Cu1 N1 Sc3 in Imma, orthorhombic; r²SCAN; ΔHf: -1.0 eV per atom
Al3 S3 Se1 in I-43m, cubic; r²SCAN; ΔHf: -0.9 eV per atom
Ba6AgIn3 in Amm2; r2SCAN+rVV10; ΔHf: -0.4 eV per atom
Zr2AlN MAX phase (10-10); RPBE; H adsorption energy (RPBE): -0.76 eV
Be17 Ta2 (01-12) in R-3m, rhombohedral; r²SCAN; surface energy: 2.8 J/m^2
Lu7 Pd2 Te2 in Imm2, orthorhombic; r²SCAN; K0: 70 GPa
B2 Fe1 Y1 (1 1 2) in Pnma, orthorhombic; r²SCAN; surface energy: 1.9 J/m^2
Zr5N6 in C2/m, interstitial Ni; r²SCAN (remark: with the framework broken); interstitial nickel binding energy: -0.39 eV
Bi2 Te3 in R-3m, rhombohedral; HSE06+D3; net spin moment: 0.0 μB/atom
Al4 Ta2 Zr1 (1 1 2) in I4/mmm, tetragonal; r²SCAN; vacuum work function: 4.3 eV
Ca6GeO8 in Fm-3m; r2SCAN, Reuss's bound at 300 K; r2SCAN Reuss-averaged bulk modulus at room temperature: 110.3 GPa
Si1 U1 W1 in Pnma, orthorhombic; r²SCAN; elongation of the equilibrium crystal shape: 1.02; ECS flatness: 1.03; fractional area of the dominant set of symmetry-equivalent faces on the Wulff polyhedron: 37 %; weighted surface energy of the Wulff shape: 2.08 J/m^2; formation energy ΔEf for a 5 nm crystallite: -0.015 eV per atom; Wulff crystal sphericity: 0.95
Hf5 N6 Nb1 in C2/m, monoclinic; r²SCAN; density: 12.89 g/cm3; energy above the convex hull of competing phases: 43 meV per atom; cohesion energy: 7.36 eV per atom; N(EF): 0.26 per eV per atom
Al1 Ga1 S3 in Cc, monoclinic; HSE06; net spin moment: 0.0 μB/atom
O5 V2 in C2/m, monoclinic, Hf_V; r2SCAN+rVV10, against HSE06's band edges; donor level below the CBM: 1.70 eV; EA − EV: 1.54 eV; deepest defect level measured from the nearest band edge: 1.54 eV; defect emission peak energy: 0.66 eV; classical capture barrier: 0.12 eV
Al1 Fe5 Si4 in P4/mmm, tetragonal; PBEsol; net spin moment: 0.0 μB/atom
spinel Y2ZnS4; HSE06; theoretical smallest direct gap: 1.64 eV
tetragonal LaBiOS2; HSE06+D3; net spin moment: 0.0 μB/atom
Al3 Y2 in Immm, orthorhombic; r²SCAN; average volume per atom: 23 Å³/atom
Sc16W15N48Te in R3; r2SCANh; ΔHf: -1.0 eV per atom
CaHf15O31 in P1, neutral O vacancy; r²SCAN; net magnetic moment of the vacancy supercell relative to the pristine supercell: 0.00 μB
wolframite-type ScNbO4 in P2/c; r²SCAN; theoretical E_gap: 4.0 eV [lab value: band gap = 4.8 eV (monoclinic wolframite-type, powder, UV-vis diffuse reflectance)]
Ga2 Mg7 Pd2 (0 0 1) in C2/m, monoclinic; r²SCAN; surface energy: 1.0 J/m^2
Rb2US4 in I4/mmm, interstitial Zn; the study of a defect (r2SCAN+rVV10, against HSE06's band edges); defect formation energy for a midgap Fermi level, minimized over the allowed atomic chemical potentials: 0.81 eV; energy to form the interstitial from its elemental reservoir at a mid-gap Fermi level: -1.01 eV